Calculated properties

- wurtzite magnesium oxide (10-10) (space group P63mc), film 14.3 angstroms in thickness: PBEsol valence band maximum below the vacuum level 5.5 eV [measured: MgO (Fm-3m): ionisation energy 9.1 eV (UPS)]
- boron nitride, Ge replacing B (GeB) in a sheet, site fraction 1/16: HSE06@PBE (remark: doubtful) valence band maximum below the vacuum level 5.8 eV
- gallium selenide, Sn replacing Ga (SnGa) in a sheet, site fraction 1/18: HSE06+D3(BJ) valence band maximum below the vacuum level 4.0 eV
- SnSi2 (space group P3m1), (11-20) surface, 6.2 Å film, hydrogen-capped: PBEsol valence band maximum below the vacuum level 4.8 eV
- Zn5S3Se2 (11-20) (space group R3m), film 3.9 angstroms in thickness: RPBE valence band maximum below the vacuum level 6.1 eV
- zircon-type ZrSiO4 (110), film 9.4 angstroms in thickness: PBEsol valence band maximum below the vacuum level 7.8 eV
- rock-salt SrSe (space group Fm-3m), (110) surface, 13.2 Å film: rev-vdW-DF2 valence band maximum below the vacuum level 4.3 eV
- BiSb3Se2Te4 (space group Cm), atomically thin sheet, 1 ML: LDA valence band maximum below the vacuum level 5.2 eV
- Ga3Te2Se, atomically thin sheet: LDA valence band maximum below the vacuum level 5.2 eV
- LiBiSeTe (space group Pmn21), (100) surface, 8.9 Å film: LDA valence band maximum below the vacuum level 5.1 eV
- alpha-gallium(III) oxide (10-11), film 8.4 angstroms in thickness: PBE+D3 valence band maximum below the vacuum level 7.3 eV
- SnGeSeTe (space group Pm), atomically thin sheet, 1 ML: HSE06@PBE (remark: doubtful) valence band maximum below the vacuum level 4.9 eV
- 3R-tungsten disulfide (space group R3m), atomically thin sheet, 1 ML: rVV10 valence band maximum below the vacuum level 5.8 eV [measured: WS2 (R3m): ionisation energy 5.74 eV (film, 1 layer)]
- LaYGeI2 (space group R3m), atomically thin sheet, 1 ML: PBE+D3(BJ) (remark: doubtful) valence band maximum below the vacuum level 4.8 eV
- PbSn4SeTe4 (space group I4mm), (100) surface, 9.0 Å film: r2SCAN+rVV10 valence band maximum below the vacuum level 4.8 eV
- BiSbTe3 (space group R3m), atomically thin sheet, 1 ML: PBE0@PBE (remark: doubtful) valence band maximum below the vacuum level 5.6 eV